With DFT (PBEsol), we obtain for the (100) surface of LaNi2SbN (space group Cmcm) (5.6 Å film) a workfunction of 4.1 eV.
Calculations on a Cu<sub>Cd</sub> center (site 2 of 2) in CdZn<sub>3</sub>O<sub>4</sub> (space group Pm) (site fraction 1/4) with DFT (r2SCAN) yield a lattice parameter along the a axis of 5.731 Å, a cell parameter along the b axis of 3.275 Å, a cell parameter along the c axis of 10.68 Å, an average bond length at the dopant site (4 nearest neighbors) of 1.993 Å and a relative change in volume per atom of -2.139 %.
With HSE12, we obtain for a V<sub>In</sub><sup>0</sup> center (site 7 of 8) in In<sub>8</sub>N<sub>5</sub>As<sub>3</sub> (space group P3m1) (48-site supercell) (remark: doubtful) a density of states N(E) averaged over approximately E<sub>F</sub> ± 0.4 eV of 0.080 states/eV per atom.
With hybrid DFT (HSE06), we obtain for the (110) surface of Pd3Se (space group I-4) (14.3 Å film) a calculated E<sub>gap</sub> of 0.0 eV.
With PET-OMat-S (machine-learned potential), we obtain for AsAgSe<sub>2</sub> (space group R-3m) a volume of 22 Å³ per atom. When it is measured, the volume is 22.54 Å³/atom (diffraction).
Calculations on Li<sub>2</sub>TlAsS<sub>4</sub>(100) (space group I-42m) (9.9 Å thin film) with DFT (PBEsol) yield a conduction band minimum below the vacuum level of 4.4 eV.
Calculations on Ti<sub>2</sub>MnFePt<sub>2</sub>Ga<sub>2</sub> (space group P-4m2) with DFT (r2SCAN) yield a lattice parameter along the a axis of 4.302 Å and a cell parameter along the c axis of 6.268 Å.
Calculations on a Co<sub>Ni</sub> center in O1-nickel(IV) oxide (space group P-3m1) (site fraction 1/18) with HSE06+D3(BJ) yield a calculated largest gap near E<sub>F</sub> of 2.244 eV, a calculated energy gap between occupied and unoccupied states of 2.244 eV, a total magnetization of the cell of 1 Bohr magnetons and a largest single-site spin moment (m<sub>max</sub>) of 1.075 Bohr magnetons.